Simulation summary

1. Ti2ZrVSe8 (titanium zirconium vanadium selenide) in P-3m1, trigonal: rVV10 enthalpy of formation -1.00 eV per atom
2. stannite copper zinc tin sulfide: r2SCAN mass density 4.606 g/cc, mean NN distance 2.320 angstrom, unit-cell parameter a 5.403 angstrom, lattice parameter c 10.85 angstrom, shortest interatomic distance involving Sn 2.438 angstrom [lab value: density 4.54 g/cm³ (kesterite, powder, measured density, not X-ray, direct density measurement), a = 5.427, c = 10.848 Å (kesterite, powder, X-ray diffraction)]
3. MgO (magnesia) in Fm-3m, cubic: PBEsol+SOC electron band mass 0.34 mₑ
4. PdTaNbSe6, sheet: rVV10 electron work function 5.16 eV
5. KLaZr2O6 (potassium lanthanum zirconium oxide) in P4/mmm, tetragonal, at 2.5 GPa: PBEsol unit-cell parameter a 4.072 angstrom, lattice parameter c 8.274 angstrom, mass density 5.526 g/cc, mean NN distance 2.206 angstrom, minimum first-shell distance around Zr 2.051 angstrom, longest Zr–neighbour distance in the first coordination sphere 2.085 angstrom
6. BaSrZr2O6 (barium strontium zirconium oxide) in P4/mmm, tetragonal, -4.5% biaxial strain in the (001) plane: r2SCAN+rVV10 (remark: doubtful) direction-averaged hole mass m_h (harmonic mean) 1.202 mₑ
7. Hf3TiAl2C2 (hafnium titanium aluminum carbide) in P3m1, trigonal, -0.75% biaxial strain in the (10-10) plane: PET-MAD-S 1.6 (machine-learned potential) strain energy per atom 1.824 meV atom⁻¹, mean in-plane normal stress in the tension-positive convention -2.427 GPa
8. ScBiAl2O6 (scandium bismuth aluminum oxide) in R3, rhombohedral: mBJ electron band mass 0.65 mₑ
9. Mn3SSe2 in C2/m, monoclinic, +4.5% biaxial strain in the (010) plane: MACE-MPA-0 (machine-learned potential) strain energy per atom 23.96 meV atom⁻¹, mean in-plane normal stress in the tension-positive convention 4.371 GPa
10. chalcopyrite ZnSiAs2 in I-42d: PBEsol (remark: without LO-TO splitting) highest optical phonon frequency at Γ 390 1/cm
11. Cs4BiTaF12 (cesium bismuth tantalum fluoride) in P-3m1, trigonal, -3% uniaxial strain along [1-100]: HSE06@PBE computed VBM–CBM gap 4.58 eV
12. Nb2CSi in R-3m, rhombohedral: r2SCAN enthalpy of formation -0.46 eV per atom
13. La2RuAlO6 (lanthanum ruthenium aluminum oxide) in P4/mmm, tetragonal: PBEsol DOS within ~0.2 eV of E_F 0.282 states/eV per atom, DOS spin polarization near E_F 2.99 %, largest local magnetic moment (spin contribution) 0.361 μB
14. Pb3Si3N8 in R3, rhombohedral: PBE computed VBM–CBM gap 0.26 eV
15. HfRhSi (hafnium rhodium silicide) in P-62m, hexagonal, on the lattice of HfRhGe: PBE computed VBM–CBM gap 0.00 eV
16. ZnSiN2 (zinc silicon nitride) in R3m, rhombohedral: PET-OMAD-S (machine-learned potential) compression modulus 182 GPa
17. Ru2Nb3N5 (ruthenium niobium nitride) in R-3m, rhombohedral, at 9 GPa: PET-OMat-S (machine-learned potential) average volume per atom 10.2 Å³ per atom
18. CdHgSSe in R3m, rhombohedral, +0.8% uniaxial strain along [0001]: LDA (remark: without LO-TO splitting) highest optical phonon frequency at Γ 263 1/cm
19. GeSc2Se2Te2 in Imm2, orthorhombic: r2SCAN average volume per atom 26.6 Å³ per atom
20. FeSi-type cobalt monosilicide, on the lattice of CoGe: PET-OMAD-S (machine-learned potential) compression modulus 108 GPa [lab value: unstrained CoSi (P213): bulk modulus 207 GPa]
21. Ge2Y2Te5 in P-3m1, +0.75% biaxial strain in the (0001) plane: rVV10 average volume per atom 32.5 Å³ per atom
22. W2MoIrO8 (tungsten molybdenum iridium oxide) in Cmm2, orthorhombic: PW91 enthalpy of formation -1.80 eV per atom
23. intermetallic NiCuAl3 in P3m1, trigonal, +3.6% shear strain between [1-100] and [0001]: PBEsol mean NN distance 2.424 angstrom, minimum first-shell distance around Cu 2.445 angstrom, longest Cu–neighbour distance in the first coordination sphere 2.786 angstrom
24. TiGeS3Se in P3m1, trigonal, on the lattice of SnGeS3Se: PBE+D3(BJ) mean NN distance 2.480 angstrom, average nearest-neighbor distance at the 6-coordinate Ti site 2.517 angstrom